DFT results

Q: What does r²SCAN give for Pb3Hg3S4Se2 [P3m1]?
A: The density is 6.590 g/cm³, the mean distance to the nearest neighbour is 2.683 Å, the lattice constant a is 4.312 Å, the lattice constant c is 23.62 Å and the mean distance from the Pb site to its 4 nearest neighbours is 2.873 Å.

Task: estimate the PBEsol result for Cd3 Sc4 Sn4 Zn1 [Imm2, orthorhombic].
Answer: density 6.917 g/cm³, mean distance to the nearest neighbour 2.853 Å, lattice constant a 4.721 Å, lattice constant b 12.89 Å, lattice constant c 8.340 Å and mean distance from Zn to its 3 nearest neighbours 2.694 Å

Q: What does r²SCAN give for Al4 Ga1 In1 N4 P2 [Cm, monoclinic]?
A: The density is 3.938 g/cm³, the mean distance to the nearest neighbour is 2.016 Å, the lattice constant a is 18.09 Å, the lattice constant b is 3.407 Å, the lattice constant c is 5.939 Å and the β of the conventional cell is 108.9 °.

Task: estimate the r²SCAN result for In3 Pd2 [P-3m1, trigonal] (-0.8% isotropic strain within the (0001) plane).
Answer: density 9.355 g/cm³, mean distance to the nearest neighbour 2.750 Å and longest distance from In to its first shell of neighbours 3.282 Å

Q: What does PBEsol give for Al2 Ga1 La1 Pt1 [I4mm, tetragonal]?
A: The density is 7.720 g/cm³, the mean distance to the nearest neighbour is 2.619 Å, the lattice constant a is 4.278 Å, the lattice constant c is 10.76 Å and the mean distance from the Al site to its 8 nearest neighbours is 2.805 Å.

Task: estimate the PBEsol result for Cu1 Nd1 Si1 [P6_3/mmc, hexagonal].
Answer: density 6.693 g/cm³, mean distance to the nearest neighbour 2.622 Å, lattice constant a 4.128 Å, lattice constant c 7.931 Å and mean distance from the Nd site to its 12 nearest neighbours 3.100 Å
Measurements on it find a = 4.21, c = 7.829 Å (polycrystal, 295 K, powder X-ray diffraction).

Q: What does r²SCAN give for C4 Nb1 V1 W2 [Cmm2, orthorhombic]?
A: The density is 11.12 g/cm³, the mean distance to the nearest neighbour is 2.176 Å, the lattice constant a is 5.612 Å, the lattice constant b is 5.853 Å, the lattice constant c is 5.086 Å and the mean distance from the V site to its 6 nearest neighbours is 2.203 Å.

Q: What does r²SCAN give for Ge1 O8 Sn3 [Immm, orthorhombic]?
A: The density is 6.767 g/cm³, the mean distance to the nearest neighbour is 1.962 Å, the lattice constant a is 6.238 Å, the lattice constant b is 6.609 Å, the lattice constant c is 6.627 Å and the mean distance from Ge to its 6 nearest neighbours is 1.928 Å.

Q: What does PBEsol give for Y2Rh3Cu [R-3m]?
A: The density is 9.052 g/cm³, the mean distance to the nearest neighbour is 2.687 Å, the lattice constant a is 5.351 Å, the lattice constant c is 12.21 Å and the mean distance from the Rh site to its 6 nearest neighbours is 2.635 Å.

Task: estimate the HSE06 result for Ga1 N3 Sc2 [C2/c, monoclinic].
Answer: density 5.210 g/cm³, mean distance to the nearest neighbour 2.172 Å, lattice constant a 5.364 Å, lattice constant b 9.388 Å, lattice constant c 5.394 Å and β of the conventional cell 108.8 °

Task: estimate the r²SCAN result for Ba1 Hf3 S8 Sr1 [Cm, monoclinic].
Answer: density 4.910 g/cm³, mean distance to the nearest neighbour 2.593 Å, lattice constant a 14.62 Å, lattice constant b 7.606 Å, lattice constant c 6.517 Å and β of the conventional cell 108.4 °

Q: What does r²SCAN give for Ca2 Co3 Zn1 [R-3m, rhombohedral]?
A: The density is 5.381 g/cm³, the mean distance to the nearest neighbour is 2.715 Å, the lattice constant a is 5.084 Å, the lattice constant c is 13.33 Å and the mean distance from the Zn site to its 12 nearest neighbours is 2.832 Å.